1T-TaSe2 (P-3m1), -1% uniaxial strain along [1-100] | r²SCAN+rVV10 | calculated energy gap: 0.0 eV [measured: unstrained TaSe2 (P63/mmc): band gap = 0 eV (a metal, no gap)]
In₃GaP₃Sb (R3m), uniaxial strain ∥ [11̄00]: +1.5% | r²SCAN+SOC | energy relative to the unstrained structure: 1.708 meV/atom | uniaxial normal stress (compression negative): 1.388 GPa
MgCdHg₃S₅ (R3m) | PET-MAD-S 1.6 (machine-learned potential) (remark: without LO-TO splitting) | maximum zone-center phonon frequency (no LO-TO splitting): 359 1/cm
pyrochlore Lu₂V₂O₇, uniaxial strain ∥ [110]: +2.4% | MACE-MPA-0 (machine-learned potential) | energy relative to the unstrained structure: 4.223 meV/atom | uniaxial normal stress (compression negative): 4.984 GPa
Ag4Cl3Br (I-42m), -1.5% uniaxial strain along [001] | MACE-MPA-0 (machine-learned potential) | V/N: 29 Å^3/atom
AgCNS (C2/c), +3% shear strain between [010] and [100] | GGA-PBEsol | εs: 13
TaPd (P4/nmm) | DFT-LDA (remark: without LO-TO splitting) | maximum zone-center phonon frequency (no LO-TO splitting): 199 1/cm
Cu2Pb3GeAs6 (P1) | GGA-PBEsol | E_f: 0.1 eV/atom
AlAsSiSe (P3m1) | PET-MAD-S 1.6+D3(BJ) (machine-learned potential) | lowest zone-center optical phonon frequency (negative if imaginary): 71.07 1/cm
Mg3CdO4 (P-6m2), on the lattice of Mg3ZnO4 | HSE06 hybrid DFT | mean distance to the closest neighbouring atom: 1.997 Å | mean bond length between the Cd site and its 5 nearest neighbours: 2.109 Å
CsRbZn₂Bi₂ (P3̄m1) | PET-OMat-S (machine-learned potential) | V/N: 40 Å^3/atom
Ti₂SSe₂Te (P3m1), in the Hf₂SSe₂Te lattice | r²SCAN+rVV10 | calculated energy gap: 0.0 eV
Zr₅TiN₆ (P6̄m2) | r2SCAN meta-GGA | density of states within about 0.4 eV of the Fermi energy: 0.286 states/eV per atom
Ca₃PbTe₂Br₄ (Pm) | r2SCAN meta-GGA | directional harmonic mean hole mass ⟨1/mh*⟩⁻¹: 0.786 mₑ
ordered Zn₀.₂₅Hg₀.₇₅Se (P4̄3m) | DFT-LDA | V/N: 26 Å^3/atom
Pb₂CdSnSe₄ (R3̄m) | GGA-PBEsol | E_f: -0.5 eV/atom
Pb₃CdS₂Se₂ (R3m), under +1.2% shear between [112̄0] and [11̄00] | r2SCAN meta-GGA | energy relative to the unstrained structure: 0.229 meV/atom | shear stress τ: 0.233 GPa
BaScZn (P4/mmm) | r²SCAN+SOC | E_f: 0.0 eV/atom
PbGe3Te8 (P422) | r2SCAN meta-GGA | V/N: 30 Å^3/atom
BaAg₂InSn (Imm2) | r²SCAN+SOC | calculated energy gap: 0.0 eV
LaSnO (P4/nmm) | HSE06 hybrid DFT | density of states within about 0.2 eV of the Fermi energy: 0.184 states/eV per atom
CsKLi₂ZrS₄ (P2) | PET-OMAD-S (machine-learned potential) | lowest zone-center optical phonon frequency (negative if imaginary): 30.26 1/cm
ordered Cd₀.₂Zn₀.₈Te (P3m1) | GGA-PBEsol | C13: 27.64 GPa | C33: 94.96 GPa | C44: 17.06 GPa | VRH Poisson's ratio: 0.309 | longitudinal sound velocity vl (polycrystalline): 3.612 km/s | transverse sound velocity vt of the polycrystalline aggregate: 1.899 km/s
ordered Mg₀.₂₅Zn₀.₇₅S (Pmm2) | GGA-PBEsol | V/N: 20 Å^3/atom